First-principles data

Ti2Rh2Co2ZnAl (P-4m2)
functional: PBEsol
calculated band gap: 0.00 eV

Cs₄CuHgAs₂ (C2/m)
functional: HSE06
calculated band gap: 0.00 eV

CaSnBi2O8 (Cmm2)
functional: mBEEF
remark: doubtful: the gap is so narrow that the bands may be crossed or inverted
calculated band gap: 0.03 eV

TiScBr₆ (R-3)
functional: PBEsol+SOC
calculated band gap: 0.00 eV

NbP₂ (C2/m), (010) plane strained biaxially by -1%
functional: r2SCAN
calculated band gap: 0.00 eV

CoS (P4₂/mmc)
functional: AM05
calculated band gap: 0.00 eV

Ca₃HfTiO₇ (I4mm), 12 GPa
functional: LAK
calculated band gap: 2.52 eV

Pb₃CdSe₄ (P4/mmm), P4/mmm ordering
functional: HSE06
calculated band gap: 0.38 eV

Sr2In2Se5 (Ima2)
functional: r2SCANh
calculated band gap: 0.97 eV

Cu₂NiSn (P4/mmm), uniaxially strained by -4.5% along [110]
functional: PBEsol+DMFT
calculated band gap: 0.00 eV

WPd₃Cu₂ (P4/mmm), (001) plane strained biaxially by -2%
functional: HSE06
calculated band gap: 0.00 eV

CS2 (Pa-3)
functional: HSE06+D3(BJ)
calculated band gap: 4.13 eV

Ta₂TiSiC₄ (P3m1), (10-10) plane strained biaxially by -2%
functional: HSE06
calculated band gap: 0.00 eV

Si₂SO₃ (C2), 38% unlike-species pairs, C2 ordering
functional: evGW@r2SCAN
calculated band gap: 8.02 eV

BaAg₂AlSe₄ (I222)
functional: HSE06
calculated band gap: 0.00 eV

NiPt (Amm2), [001] axis strained by +1%, remaining dimensions unchanged
functional: PBEsol+DMFT
calculated band gap: 0.00 eV
measured: unstrained Pt0.5Ni0.5 (alloy, disordered fcc, Fm-3m): band gap 0 eV (a metal, no gap)

AgCrP₂S₆ (P2/c)
functional: rSCAN
remark: not the ground state
calculated band gap: 1.22 eV
measured: optical gap 1.32 eV (300 K, absorption onset from transmission and reflection)

Zr₂Si (I4/mcm), uniaxially strained by -0.75% along [001]
functional: optB88-vdW
calculated band gap: 0.00 eV
measured: unstrained Zr2Si (tetragonal, I4/mcm): band gap 0 eV (metallic, no gap)

zinc blende Si₀.₅Sn₀.₅, (111) plane strained biaxially by +1.5%
functional: SCAN0
calculated band gap: 1.53 eV

Na₂CaBr₄ (I4/mmm)
functional: DD-PBE0
calculated band gap: 5.82 eV

ScGaO₃ (P6₃/mmc), in the ScInO₃ lattice
functional: HSE06
calculated band gap: 2.96 eV

CdZn₂SeTe₂ (P3m1)
functional: TPSSh
calculated band gap: 0.91 eV

C₁₄H₁₀N₄O₄ (P-1), 1 GPa
functional: r2SCAN+D3(BJ)-ATM
calculated band gap: 2.80 eV

MoTiTe4 (P-6m2)
functional: LDA
calculated band gap: 0.00 eV

TiPtSi (Pnma)
functional: HSEsol
calculated band gap: 0.00 eV

LaSmRh₄Si₄ (Cmmm), (010) plane strained biaxially by +0.5%
functional: PBEsol
calculated band gap: 0.00 eV

CuRhF₆ (R-3)
functional: HSE06
calculated band gap: 0.97 eV

SnPbSi₄CGe₅ (R3), (0001) plane strained biaxially by +1.6%
functional: r2SCAN
calculated band gap: 0.00 eV

ScFe2Ga4 (I4/mmm), at 8 GPa
functional: r2SCAN
calculated band gap: 0.00 eV

Ba₂TiSnO₆ (Fm-3m)
functional: HSE06
calculated band gap: 4.56 eV

Pt₃CuAl₄ (Pmmm)
functional: M06-SX
calculated band gap: 0.00 eV

C₂₀H₁₆Br₂ (P-1), (001) plane strained biaxially by -0.75%
functional: HSE06+D3
calculated band gap: 4.23 eV